DFT results

formula & symmetry & case & method & remark & mean atomic volume [Å³/atom] & expt. \\
\hline
Cs2SiF6 & Fm-3m & at 5 GPa & DFT-PBE & - & 17.4 & - \\
AlZnCuP2 & Pmmm, orthorhombic & - & DFT-r2SCAN & - & 17.8 & - \\
L12 CuAu3 & - & uniaxial [001] strain of +2% & DFT (LDA) & - & 15.6 & unstrained CuAu3 (Pm-3m): volume = 17.07 Å³/atom (diffraction) \\
C54 TiSi2 & Fddd, orthorhombic & - & DFT-PBEsol & - & 13.8 & volume = 14.14 Å³/atom (diffraction) \\
Hf3Si3N8 & Pm, monoclinic & - & DFT-PBE & - & 13.5 & - \\
tetragonal BaTiO3 & P4mm & -0.5% uniaxial strain along [001] & rigid-ion Morse (force field) & doubtful & 12.8 & unstrained BaTiO3 (P4mm): volume = 12.86 Å³/atom (diffraction) \\
ordered GaP0.4As0.6 & Cm, monoclinic & - & DFT-PBEsol & - & 21.6 & - \\
In3AsSb2 & Imm2, orthorhombic & uniaxial [100] strain of +0.75% & MACE-MPA-0 (machine-learned potential) & - & 34.0 & - \\
In6Te7 & P21/m, monoclinic & 2 GPa & DFT-PBEsol & - & 28.5 & - \\
AgCo2P2O8 & P21/c, monoclinic & - & PBE+U & - & 12.4 & - \\
ZnPd5Se & P4/mmm, tetragonal & - & MACE-MPA-0 (machine-learned potential) & - & 16.1 & - \\
Pb3Se2Te & P-3m1, trigonal & ε_biax = -0.75% in the (0001) plane & DFT-r2SCAN & - & 30.8 & - \\
ordered Cd0.5Zn0.5Se & Cm, monoclinic & ε_biax = -2.4% in the (001) plane & DFT-PBEsol & - & 24.6 & - \\
HfZrO4 & Cmmm & +0.5% biaxial strain in the (001) plane & DFT-PBE & - & 13.0 & - \\
ordered Ga0.5Al0.5As0.25P0.75 & Fmm2, orthorhombic & - & DFT-PBE & - & 21.7 & - \\
CdHgSSe & Pmm2 & +1.2% biaxial strain in the (001) plane & MS2 & - & 27.5 & - \\
ordered ZnS0.5Se0.5 & P3m1, trigonal & ε_biax = -1% in the (0001) plane & DFT-PBE & - & 21.5 & - \\
SnSSe & P-3m1, trigonal & - & PBE+D3(BJ) & - & 23.0 & - \\
Cu3Ir & Cmmm, orthorhombic & 8 GPa & PET-MAD-S 1.6 (machine-learned potential) & - & 12.1 & - \\
CaCdMg2Se4 & Cm, monoclinic & - & DFT-PBEsol & - & 28.6 & - \\
HfZr2SiS8 & P-4m2 & - & MACE-MPA-0 (machine-learned potential) & - & 20.5 & - \\
thortveitite-type Mg2As2O7 & C2/m, monoclinic & - & LAK & - & 12.0 & volume = 11.77 Å³/atom (diffraction) \\
AlMn3 & I4/mmm, tetragonal & - & DFT-PBEsol & - & 12.0 & - \\
Sn2GeSi & Pmm2 & -0.5% uniaxial strain along [001] & GFN1-xTB (tight binding) & - & 27.6 & - \\